Calculated properties

Compound  Symmetry  System  Functional  Remark  Result  lab value
NaMnAs  P4/nmm, no. 129  +1.2% (110) biaxial strain  TASK  doubtful  reciprocal of the direction-averaged inverse hole effective mass 0.463 m_e  -
brucite-type H2MnO2  -  -  DFT-HSE06  not the ground state  calculated E_gap 2.81 eV  -
boron nitride  P-6m2, no. 187  initial space group P-6m2  rev-vdW-DF2  -  bulk modulus 140 GPa  BN (zinc blende, F-43m): bulk modulus = 400 GPa (300 K, adiabatic, derived from elastic constants)
BaB2ZrO6  R-3, no. 148  +2% equibiaxial strain in (0001), other strain components zero  optB88-vdW  -  calculated E_gap 4.08 eV  -
iron diantimonide  Pnnm, no. 58  -0.75% (010) biaxial strain  DFT-PBE  doubtful  electronic density of states near the Fermi level (within about 0.2 eV) 0.459 states/eV per atom  -
scandium  R-3m, no. 166  +2% (0001) biaxial strain  DFT-PBEsol  -  V/N 24.3 Å^3/atom  unstrained Sc (P63/mmc): volume = 25.00 Å³/atom (diffraction)
magnesia  P6_3/mmc, no. 194  -  DFT-PBEsol  without LO-TO splitting  maximum zone-center phonon frequency (no LO-TO splitting) 671 cm⁻¹  MgO (rocksalt, Fm-3m): highest zone-centre phonon = 401 cm⁻¹ (powder, IR absorption)
Sr2VTeO6  R-3m, no. 166  -  PBE+U  -  magnetic moment 0.00 Bohr magnetons per atom  -
PbCaZr2O6  R3m, no. 160  -  DFT-PBEsol  -  calculated lowest direct bandgap 3.882 eV  -
CoNiO2  P2/m, no. 10  -  DFT-PBE  -  V/N 9.3 Å^3/atom  -
stannic oxide  Fd-3m, no. 227  -  DFT-PBEsol  -  V/N 28.8 Å^3/atom  SnO2 (P42/mnm): volume = 11.92 Å³/atom (diffraction)
AgGa2As2  Cmmm  -  DFT (LDA)  -  V/N 18.5 Å^3/atom  -
Sc2GaAlO6  P-6m2, no. 187  -  GW (G₀W₀@PBE)  -  calculated lowest direct bandgap 5.306 eV  -
NbAl  Cmmm  -  DFT-PBEsol  -  vt (polycrystal) 3.550 km/s; Debye temperature from elastic constants 462.8 K  -
aluminium nitride  P6_3/mmc, no. 194  -  MACE-MPA-0 (machine-learned potential)  doubtful: it includes the strain energy of another functional's geometry  formation energy -0.89 eV/atom  AlN (P63mc): formation enthalpy = -76.1 kcal/mol (298 K, dissociation pressure)
LaYAl2O6  R32, no. 155  -  PBE0@PBE  -  calculated lowest direct bandgap 7.447 eV  -